At the r2SCAN meta-GGA level, Hf2MoWO10 in Pm, #6 (under biaxial strain of -0.5% in the (001) plane) shows a lattice parameter a of 6.400 angstrom, a lattice parameter b of 3.744 angstrom, a c lattice constant of 7.452 angstrom, a calculated density of 7.409 g cm⁻³, an average nearest-neighbor distance ⟨dNN⟩ of 1.879 angstrom and a minimum distance from O to its nearest neighbors of 1.707 angstrom. At the r²SCAN+rVV10 level, Ga2B2N3As in P3m1, #156 (at 6 gigapascals) shows a lattice parameter a of 2.606 angstrom, a c lattice constant of 15.29 angstrom, a calculated density of 5.134 g cm⁻³, an average nearest-neighbor distance ⟨dNN⟩ of 1.860 angstrom, a minimum distance from As to its nearest neighbors of 1.913 angstrom and a longest As–neighbour distance in the first coordination sphere of 1.913 angstrom. At the GGA-PBEsol level, Mn2CoPd9 in P4/mmm, #123 shows a lattice parameter a of 3.830 angstrom, a c lattice constant of 11.54 angstrom, a calculated density of 11.04 g cm⁻³ and an average nearest-neighbor distance ⟨dNN⟩ of 2.695 angstrom. As measured, C8H7BrO2 (P-1) has a = 7.11, b = 7.747, c = 7.835 Å (single crystal, 173 K, single-crystal X-ray diffraction, on the paper's own axes). At the r²SCAN+D3(BJ) level, C8H7BrO2 in P-1, #2 (at 8 gigapascals) shows a lattice parameter a of 6.641 angstrom, a lattice parameter b of 6.719 angstrom, a c lattice constant of 7.276 angstrom, a calculated density of 2.487 g cm⁻³, an average nearest-neighbor distance ⟨dNN⟩ of 1.180 angstrom and a minimum distance from C to its nearest neighbors of 1.073 angstrom. At the GGA-PBEsol level, WIrCo2 in Cmcm, #63 (under biaxial strain of +1.6% in the (010) plane) shows a lattice parameter a of 5.377 angstrom, a lattice parameter b of 8.844 angstrom, a c lattice constant of 4.217 angstrom, a calculated density of 16.36 g cm⁻³, an average nearest-neighbor distance ⟨dNN⟩ of 2.520 angstrom and a minimum distance from W to its nearest neighbors of 2.519 angstrom. At the GGA-PBEsol level, Y2Ir2Co in Immm, #71 (at 10 gigapascals) shows a lattice parameter a of 4.018 angstrom, a lattice parameter b of 5.385 angstrom, a c lattice constant of 8.142 angstrom, a calculated density of 11.71 g cm⁻³, an average nearest-neighbor distance ⟨dNN⟩ of 2.581 angstrom and a minimum distance from Y to its nearest neighbors of 2.795 angstrom. According to GGA-PBEsol, MnFeNi6 in P4/mmm, #123 (at 2 gigapascals) has a lattice parameter a of 3.486 angstrom, a c lattice constant of 13.98 angstrom, a calculated density of 9.049 g cm⁻³, an average nearest-neighbor distance ⟨dNN⟩ of 2.454 angstrom, a minimum distance from Ni to its nearest neighbors of 2.442 angstrom and a longest Ni–neighbour distance in the first coordination sphere of 2.495 angstrom. At the r2SCAN meta-GGA level, Co2AgS4 in Fd-3m (at 2.5 GPa) shows a lattice parameter a of 9.631 angstrom, a calculated density of 5.263 g cm⁻³, an average nearest-neighbor distance ⟨dNN⟩ of 2.267 angstrom, a minimum distance from S to its nearest neighbors of 2.247 angstrom, a longest S–neighbour distance in the first coordination sphere of 2.387 angstrom and a volume strain εV of -2.089 %.